Computed values

HSE03 run on Al₂NiMo in Fm3̄m, cubic, +1% biaxial strain in the (001) plane (remark: without LO-TO splitting) finished: highest optical phonon frequency at Γ = 327 cm^-1
r²SCAN run on ordered Sc₀.₅In₀.₂₅Al₀.₂₅N in Pm, monoclinic (remark: without LO-TO splitting) finished: highest optical phonon frequency at Γ = 677 cm^-1
PET-OMat-S (machine-learned potential) run on ordered ZrW₀.₅Mo₀.₅ in P4mm, tetragonal (remark: without LO-TO splitting) finished: highest optical phonon frequency at Γ = 226 cm^-1
HSE run on RhPdCuAl in F-43m, at 12 GPa (remark: without LO-TO splitting) finished: highest optical phonon frequency at Γ = 312 cm^-1
GGA-PBEsol run on Sn₄Ni₃ in C2/m, monoclinic, at 5 GPa (remark: without LO-TO splitting) finished: highest optical phonon frequency at Γ = 266 cm^-1
GGA-PBEsol run on Ni₂PdVGe₂ in P4mm, tetragonal (remark: without LO-TO splitting) finished: highest optical phonon frequency at Γ = 298 cm^-1
r²SCAN run on ditantalum silicide (Ta₂Si) in I4/mcm, tetragonal (remark: without LO-TO splitting) finished: highest optical phonon frequency at Γ = 437 cm^-1
GGA-PBEsol run on Ca4HfGe3O12 in P-1 (remark: without LO-TO splitting) finished: highest optical phonon frequency at Γ = 817 cm^-1
PET-MAD-S 1.6 (machine-learned potential) run on Al₂PtMo in P4/mmm, tetragonal, -3% biaxial strain in the (001) plane (remark: without LO-TO splitting) finished: highest optical phonon frequency at Γ = 404 cm^-1
HSE run on MoTa₅ in C2/m, monoclinic (remark: without LO-TO splitting) finished: highest optical phonon frequency at Γ = 220 cm^-1
r²SCAN+D3(BJ) run on orthorhombic copper germanate in Pmma, orthorhombic, -1% biaxial strain in the (001) plane (remark: not the ground state; without LO-TO splitting) finished: highest optical phonon frequency at Γ = 865 cm^-1; vs measured: unstrained CuGeO3 (orthorhombic, non-dimerized, Pmma): highest zone-centre phonon 890.9 cm⁻¹ (single crystal, inelastic neutron scattering)
r²SCAN+D3(BJ) run on δ-Sb₂Te (remark: without LO-TO splitting) finished: highest optical phonon frequency at Γ = 176 cm^-1; vs measured: Sb2Te (P-3m1): highest zone-centre phonon 162 cm⁻¹ (film, Raman at room temperature)
r²SCAN run on KCdSbI5Br in P1 (remark: without LO-TO splitting) finished: highest optical phonon frequency at Γ = 151 cm^-1
PET-MAD-S 1.6 (machine-learned potential) run on AgCu₃ in I4/mmm, tetragonal, on the lattice of Cu3In (remark: without LO-TO splitting) finished: highest optical phonon frequency at Γ = 186 cm^-1
r²SCAN+D3(BJ) run on AgHS in Aem2, orthorhombic (remark: doubtful: it relaxed to a cell whose proportions differ from the given one's by over 8%; without LO-TO splitting) finished: highest optical phonon frequency at Γ = 2427 cm^-1
LDA run on In₂Ti₆O in Fm3̄m, cubic (remark: without LO-TO splitting) finished: highest optical phonon frequency at Γ = 463 cm^-1
r²SCAN run on V4NiPd in Cmmm, +1.5% biaxial strain in the (001) plane (remark: without LO-TO splitting) finished: highest optical phonon frequency at Γ = 297 cm^-1
SevenNet-0 (machine-learned potential) run on Ba2ScO4 in I4/mmm (remark: without LO-TO splitting) finished: highest optical phonon frequency at Γ = 430 cm^-1
r²SCAN run on Zr₂Cu in C2/m, monoclinic, at 7.5 GPa (remark: without LO-TO splitting) finished: highest optical phonon frequency at Γ = 260 cm^-1
GGA-PBEsol run on ilmenite magnesium titanate, -3.6% uniaxial strain along [1-100], other dimensions held (remark: without LO-TO splitting) finished: highest optical phonon frequency at Γ = 733 cm^-1; vs measured: unstrained MgTiO3 (R-3): highest zone-centre phonon 714 cm⁻¹ (powder, 293 K, Raman spectroscopy)
r²SCAN run on alpha-cristobalite germanium dioxide, +3% biaxial strain in the (110) plane, other dimensions held (remark: without LO-TO splitting) finished: highest optical phonon frequency at Γ = 957 cm^-1; vs measured: unstrained GeO2 (rutile, P42/mnm): highest zone-centre phonon 870 cm⁻¹ (single crystal, B2g, Raman)
PET-OMAD-S (machine-learned potential) run on In5P3Sb2 in I-4m2 (remark: without LO-TO splitting) finished: highest optical phonon frequency at Γ = 296 cm^-1
MACE-MPA-0 (machine-learned potential) run on InZnLaSr in F4̄3m, cubic (remark: without LO-TO splitting) finished: highest optical phonon frequency at Γ = 120 cm^-1
GGA-PBEsol run on CuRh₃ in P4/mmm, tetragonal (remark: without LO-TO splitting) finished: highest optical phonon frequency at Γ = 260 cm^-1